Computed values

- Zr2Fe3W (R-3m): r2SCAN theoretical density 9.348 g/cc, average distance from each atom to its closest neighbor 2.701 Å, unit cell dimension a 5.104 Å, cell parameter along the c axis 12.61 Å, mean separation ⟨d⟩ between iron and its 6 closest neighbors 2.557 Å
- ZrSnGe2O8 (Cmmm, no. 65), 1 + 1 superlattice: HSE06 theoretical density 6.164 g/cc, average distance from each atom to its closest neighbor 1.924 Å, unit cell dimension a 6.478 Å, unit-cell edge length b 6.599 Å, cell parameter along the c axis 6.090 Å, mean separation ⟨d⟩ between tin and its 6 closest neighbors 2.053 Å
- BaCaCu2AsSb (Pmma), 1 + 1 superlattice: r2SCAN theoretical density 5.598 g/cc, average distance from each atom to its closest neighbor 2.728 Å, unit cell dimension a 8.860 Å, unit-cell edge length b 4.398 Å, cell parameter along the c axis 7.630 Å, mean separation ⟨d⟩ between calcium and its 12 closest neighbors 3.312 Å
- CaCdO2 (P4/nmm, no. 129), 2 + 2 superlattice: r2SCAN theoretical density 5.728 g/cc, average distance from each atom to its closest neighbor 2.333 Å, unit cell dimension a 3.369 Å, cell parameter along the c axis 9.422 Å, mean separation ⟨d⟩ between cadmium and its 6 closest neighbors 2.369 Å, mean separation ⟨d⟩ between calcium and its 6 closest neighbors 2.378 Å
- Hf4MnFeIr2 (P4/nmm, no. 129), 2 + 2 superlattice: PBEsol theoretical density 15.61 g/cc, average distance from each atom to its closest neighbor 2.751 Å, unit cell dimension a 4.493 Å, cell parameter along the c axis 12.74 Å, mean separation ⟨d⟩ between iron and its 8 closest neighbors 2.754 Å, mean separation ⟨d⟩ between manganese and its 8 closest neighbors 2.754 Å
- V4C2SnGe (P-6m2, no. 187), 1 + 1 superlattice: r2SCAN theoretical density 6.927 g/cc, average distance from each atom to its closest neighbor 2.212 Å, unit cell dimension a 3.050 Å, cell parameter along the c axis 12.47 Å, mean separation ⟨d⟩ between tin and its 12 closest neighbors 2.952 Å, mean separation ⟨d⟩ between germanium and its 12 closest neighbors 2.829 Å
- Mo2AsP (Pmm2), 4 + 4 superlattice: r2SCAN theoretical density 8.079 g/cc, average distance from each atom to its closest neighbor 2.491 Å, unit cell dimension a 3.248 Å, unit-cell edge length b 3.293 Å, cell parameter along the c axis 22.89 Å, mean separation ⟨d⟩ between phosphorus and its 6 closest neighbors 2.475 Å
- MgCdC3 (P2/c, no. 13), 2 + 2 superlattice: r2SCAN theoretical density 4.746 g/cc, average distance from each atom to its closest neighbor 1.722 Å, unit cell dimension a 5.229 Å, unit-cell edge length b 9.447 Å, cell parameter along the c axis 5.139 Å, angle between the a and c axes of the conventional cell 107.8 deg
- FeCo4ZnGa2 (P4/mmm, no. 123): PBEsol theoretical density 9.185 g/cc, average distance from each atom to its closest neighbor 2.434 Å, unit cell dimension a 3.988 Å, cell parameter along the c axis 5.644 Å, mean separation ⟨d⟩ between cobalt and its 8 closest neighbors 2.443 Å
- La2Cu2Zn4SiGe (Pmm2), 1 + 1 superlattice: r2SCAN theoretical density 6.912 g/cc, average distance from each atom to its closest neighbor 2.629 Å, unit cell dimension a 4.204 Å, unit-cell edge length b 4.231 Å, cell parameter along the c axis 10.36 Å, mean separation ⟨d⟩ between silicon and its 5 closest neighbors 2.468 Å
- TaNiP (Pnma, no. 62): r2SCAN theoretical density 11.74 g/cc, average distance from each atom to its closest neighbor 2.371 Å, unit cell dimension a 6.085 Å, unit-cell edge length b 3.561 Å, cell parameter along the c axis 7.063 Å, mean separation ⟨d⟩ between nickel and its 12 closest neighbors 2.622 Å
- FeCo2Si (Fm-3m, no. 225): PBEsol theoretical density 7.863 g/cc, average distance from each atom to its closest neighbor 2.401 Å, unit cell dimension a 5.545 Å, mean separation ⟨d⟩ between silicon and its 8 closest neighbors 2.401 Å [measured: a = 5.658 Å]
- CoPdPt6Si2Ge2 (P1, no. 1), 2 + 2 superlattice: PBEsol theoretical density 14.72 g/cc, average distance from each atom to its closest neighbor 2.402 Å, unit cell dimension a 6.067 Å, unit-cell edge length b 7.454 Å, cell parameter along the c axis 7.670 Å, mean separation ⟨d⟩ between germanium and its 7 closest neighbors 2.523 Å
- Nb2NiPt (P2/m, no. 10), 4 + 4 superlattice: r2SCAN theoretical density 11.99 g/cc, average distance from each atom to its closest neighbor 2.679 Å, unit cell dimension a 4.934 Å, unit-cell edge length b 2.755 Å, cell parameter along the c axis 17.91 Å, angle between the a and c axes of the conventional cell 90.18 deg
- Mn2FeAl (P4/mmm, no. 123): PBEsol theoretical density 6.921 g/cc, average distance from each atom to its closest neighbor 2.474 Å, unit cell dimension a 3.884 Å, cell parameter along the c axis 3.065 Å, mean separation ⟨d⟩ between aluminum and its 12 closest neighbors 2.565 Å
- CdHgSeS (R-3m), 4 + 4 superlattice: r2SCAN theoretical density 7.991 g/cc, average distance from each atom to its closest neighbor 2.785 Å, unit cell dimension a 3.959 Å, cell parameter along the c axis 77.91 Å, mean separation ⟨d⟩ between selenium and its 6 closest neighbors 2.844 Å, mean separation ⟨d⟩ between sulfur and its 6 closest neighbors 2.764 Å